First-principles data

## PtCd (P4/mmm, No. 123)
DFT-r2SCAN results
mass density: 15.01 g/cm³
E_compound − E_competing phases: -56 meV/atom
cohesive energy per atom: 3.78 eV atom⁻¹
total density of states (TDOS) at E_F: 0.26 per eV per atom

## KZnAs (P6̄m2, No. 187)
DFT-r2SCAN results
incompressibility: 36 GPa

## KNaAlF5 (P4/mmm)
DFT-HSE06 results
calculated E_g^dir: 8.57 eV

## Mn₂O₃ (R3̄, No. 148)
DFT-r2SCAN results
cell volume per atom: 10.0 Å3/atom
experimental value: Mn2O3 (Ia-3): volume = 10.48 Å³/atom (diffraction)

## Cs₂CuBeF₆ (P2₁/m, No. 11)
DFT-r2SCAN results
remark: the magnetic order is undecided
largest local moment: 0.77 μB
magnetization: 0.06 T
energy of the lowest non-ferromagnetic order relative to the ferromagnetic state: 0.0 meV per magnetic atom

## rock-salt BaS (Fm3̄m, No. 225)
DFT-r2SCAN results
heat of formation: -2.43 eV atom⁻¹
experimental value: formation enthalpy = -443.5 kJ/mol, or -2.298 eV/atom (NaCl type, 298 K)

## NaAl(CO3)2 (R-3)
DFT-HSE06 results
cell volume per atom: 9.9 Å3/atom

## RbTl₂AlF₆ (Fm3̄m, No. 225)
DFT-r2SCAN results
heat of formation: -2.94 eV atom⁻¹